Calculated properties

When Na(BF4)Ne (space group Pc) is calculated with DFT (r2SCAN), the atomic volume is 15 Å³ per atom.
When BaBiRuO5 (space group C2/c) is calculated with DFT (r2SCAN), the atomic volume is 15 Å³ per atom.
We ran r2SCAN+rVV10 on CsPbI3 (space group R-3) and found that its atomic volume is 50 Å³ per atom. Measurements on CsPbI3 (Pnma) find a volume of 44.51 Å³/atom (295 K, diffraction).
When KInSn2 (space group P212121) is calculated with DFT (r2SCAN), the atomic volume is 32 Å³ per atom.
We ran DFT (r2SCAN) on Li2BaGeS4 (space group I-42m) and found that its atomic volume is 23 Å³ per atom.
We ran DFT (r2SCAN) on Mn4Co2GaAl (space group P1) and found that its atomic volume is 13 Å³ per atom.
We ran DFT (r2SCAN) on YbMnGe (space group Pnma) and found that its atomic volume is 20 Å³ per atom. Experiment gives it a volume of 20.85 Å³/atom (diffraction).
We ran r2SCAN+U on Ni2RhTiO6 (space group R3) and found that its atomic volume is 10 Å³ per atom.
When brownmillerite Sr2Co2O5 (space group Pnma) is calculated with r2SCAN+U, the atomic volume is 13 Å³ per atom. In the lab, Sr2Co2O5 (Ima2) shows a volume of 13.36 Å³/atom (diffraction).
We ran DFT (r2SCAN) on Ta3GeC (space group Pnma) and found that its atomic volume is 15 Å³ per atom.
When Ba2PbI3F3 (space group P4/nmm) is calculated with r2SCAN+rVV10, the atomic volume is 27 Å³ per atom.
When CsLiS (space group P213) is calculated with DFT (r2SCAN), the atomic volume is 27 Å³ per atom.
We ran r2SCAN+rVV10 on HgHfF6 (space group P-6) and found that its atomic volume is 13 Å³ per atom.
We ran DFT (r2SCAN) on NaEuW2O6 (space group Imm2) and found that its atomic volume is 12 Å³ per atom.
When Sr3MnN3 (space group P63/m) is calculated with DFT (r2SCAN), the atomic volume is 19 Å³ per atom.
When Ta3Ni2Si3 (space group Cmcm) (no spin) is calculated with DFT (PBE), the atomic volume is 14 Å³ per atom.
When NH4H2PCl2 (space group C2/m) is calculated with r2SCAN+D4, the atomic volume is 13 Å³ per atom.
We ran DFT (PBE) on Na2PdO3 (space group C2/m) and found that its atomic volume is 12 Å³ per atom.
When Na3V3O6(BO3)2 (space group Cc) is calculated with DFT (r2SCAN), the atomic volume is 11 Å³ per atom.
We ran DFT (r2SCAN) on La2Nb2As2O3 (space group I4/mmm) and found that its atomic volume is 18 Å³ per atom.
When CsFe2O4 (space group I-4) is calculated with r2SCAN+U, the atomic volume is 19 Å³ per atom.
When CsAg5Te3 (space group P42/mnm) is calculated with r2SCAN+rVV10, the atomic volume is 27 Å³ per atom. Experiment gives CsAg5Te3 (P42/mnm) a volume of 27.51 Å³/atom (diffraction).
When YbGa4 (space group C2/m) is calculated with DFT (r2SCAN), the atomic volume is 19 Å³ per atom. As measured, it has a volume of 19.96 Å³/atom (293 K, diffraction).
When KLi6WO6 (space group R-3m) is calculated with DFT (r2SCAN), the atomic volume is 10 Å³ per atom.
We ran DFT (r2SCAN) on YCoSi3 (space group I4mm) and found that its atomic volume is 15 Å³ per atom.
When LiCd9Ti4Cl26 (space group R3) is calculated with r2SCAN+U+rVV10, the atomic volume is 24 Å³ per atom.
When Cs3Hg13 (space group Fm-3m) is calculated with DFT (r2SCAN), the atomic volume is 40 Å³ per atom.
We ran DFT (r2SCAN) on Li3BO3 (space group R3m) and found that its atomic volume is 9 Å³ per atom. As measured, Li3BO3 (P21/c) has a volume of 8.74 Å³/atom (diffraction).
When Y2NiAl (space group Amm2) is calculated with DFT (r2SCAN), the atomic volume is 23 Å³ per atom.
We ran r2SCAN+U on Na5V2F9 (space group Cm) and found that its atomic volume is 13 Å³ per atom.
We ran DFT (r2SCAN) on AgNS2O4F2 (space group C2) and found that its atomic volume is 15 Å³ per atom.
We ran DFT (r2SCAN) on Li3B2 (space group P-6m2) and found that its atomic volume is 13 Å³ per atom.